{"formula": "MgZnO2", "sg": "Cmmm", "case": "+0.75% biaxial strain in the (001) plane", "xc": "MS1", "volume [Å³ per atom]": 12.7}
{"formula": "PbTiO3", "sg": "No. 11", "case": "ε_biax = -1.5% in the (100) plane", "xc": "PET-OMAD-S (machine-learned potential)", "volume [Å³ per atom]": 15.1, "experiment": "unstrained PbTiO3 (P4mm): volume 12.67 Å³/atom (158 K, diffraction)"}
{"formula": "SrMn2Bi2", "sg": "No. 139", "case": "P = 0.5 GPa", "xc": "r²SCAN+rVV10", "volume [Å³ per atom]": 27.5}
{"formula": "HgZnSe2", "sg": "No. 122", "case": "P = 4.5 GPa", "xc": "DFT (LDA)", "volume [Å³ per atom]": 23.0}